{"formula": "monoclinic Ru₂CoNi₂", "sg": "C2/m", "xc": "HSEsol", "remark": "doubtful: the cell isn't fully relaxed", "volume [Å^3/atom]": 12.4}
{"formula": "monoclinic La₂Zr₂O₇", "sg": "C2/m", "xc": "PBEsol", "volume [Å^3/atom]": 17.9, "measured": "La2Zr2O7 (Fd-3m): volume = 14.26 Å³/atom (diffraction)"}
{"formula": "rhombohedral Y₂Sc₃In₂N₇", "sg": "R3m", "case": "(0001)-plane biaxial strain: -4.5%", "xc": "HSE06", "volume [Å^3/atom]": 11.7}
{"formula": "monoclinic LiN₃", "sg": "C2/m", "xc": "mBEEF", "volume [Å^3/atom]": 11.0}
{"formula": "orthorhombic CdZn₄Se₄Te", "sg": "Imm2", "case": "at a pressure of 1 GPa", "xc": "MACE-MPA-0+D3(BJ) (machine-learned potential)", "volume [Å^3/atom]": 24.6}
{"formula": "tetragonal Zn₄BiTeSBr", "sg": "I4̄m2", "xc": "rVV10", "volume [Å^3/atom]": 24.5}
{"formula": "MgAuPdZn", "sg": "F-43m", "xc": "WC", "volume [Å^3/atom]": 15.4}
{"formula": "MgPd5As", "sg": "P4/mmm", "xc": "MACE-MPA-0 (machine-learned potential)", "volume [Å^3/atom]": 16.1}
{"formula": "hexagonal LuHfN", "sg": "P6̄m2", "xc": "LDA", "volume [Å^3/atom]": 15.8}
{"formula": "rhombohedral In₃B₂As₄Sb", "sg": "R3m", "xc": "PBEsol", "volume [Å^3/atom]": 23.1}
{"formula": "rhombohedral Rb₃K₃TeS₂Se₃", "sg": "R3", "case": "uniaxial strain ∥ [11̄00]: +0.75%", "xc": "PET-OMat-S (machine-learned potential)", "volume [Å^3/atom]": 38.5}
{"formula": "trigonal NaCaLaF₆", "sg": "P3", "case": "(0001)-plane biaxial strain: -3%", "xc": "LDA", "volume [Å^3/atom]": 12.1}
{"formula": "orthorhombic Nb₃Mo₂", "sg": "Fmmm", "xc": "r2SCAN+rVV10+SOC", "volume [Å^3/atom]": 16.8}
{"formula": "trigonal Ge₂SnS₂Te", "sg": "P3m1", "xc": "HSEsol+SOC", "volume [Å^3/atom]": 23.4}
{"formula": "monoclinic La₄YBiO₆", "sg": "C2/m", "xc": "PBEsol", "volume [Å^3/atom]": 17.5}
{"formula": "Zr4AgAl3", "sg": "Pmmm", "xc": "PBEsol", "volume [Å^3/atom]": 18.9}
{"formula": "orthorhombic Ti₅Mo", "sg": "Cmmm", "xc": "PBEsol", "volume [Å^3/atom]": 16.3}
{"formula": "trigonal RbZnLuBr₆", "sg": "P312", "xc": "PBEsol", "volume [Å^3/atom]": 34.9}
{"formula": "Co2WSi2", "sg": "Fmmm", "xc": "HSE06", "volume [Å^3/atom]": 12.0}
{"formula": "orthorhombic La₂Rh₄ZnIn₅", "sg": "Cmmm", "xc": "HSEsol", "volume [Å^3/atom]": 20.4}
{"formula": "cubic BaSrMgWO₆", "sg": "F4̄3m", "xc": "r2SCAN", "volume [Å^3/atom]": 12.9}
{"formula": "tetragonal MgAg₂GeSe₄", "sg": "I4̄2m", "xc": "PBEsol", "volume [Å^3/atom]": 25.3}
{"formula": "SnZrI6", "sg": "R-3", "xc": "PBEsol", "volume [Å^3/atom]": 38.6}
{"formula": "monoclinic Sc₅Nb₂O₁₂", "sg": "C2/m", "xc": "r2SCAN", "volume [Å^3/atom]": 11.6}
{"formula": "monoclinic Sn₃SiGe₄", "sg": "Cm", "case": "at a pressure of 1.5 GPa", "xc": "LDA", "volume [Å^3/atom]": 25.0}
{"formula": "rhombohedral LiCdSeI", "sg": "R3m", "xc": "PBEsol+D3", "volume [Å^3/atom]": 28.4}
{"formula": "AuInSn2", "sg": "P4/mmm", "xc": "MS2", "volume [Å^3/atom]": 23.3}
{"formula": "Al3Ni2", "sg": "Immm", "case": "+2% biaxial strain in the (100) plane", "xc": "PET-MAD-S 1.6 (machine-learned potential)", "volume [Å^3/atom]": 13.3}
{"formula": "tetragonal LaY₄LiS₈", "sg": "I4̄", "xc": "HSE06", "volume [Å^3/atom]": 20.8}
{"formula": "tetragonal NaLiAg₂HfS₄", "sg": "P4̄2m", "xc": "r2SCAN", "volume [Å^3/atom]": 24.8}
{"formula": "rhombohedral Ga₅N₃As₂", "sg": "R3m", "xc": "r2SCAN", "volume [Å^3/atom]": 15.5}
{"formula": "tetragonal CaAuZn₂Ge", "sg": "I4mm", "xc": "r2SCAN", "volume [Å^3/atom]": 19.3}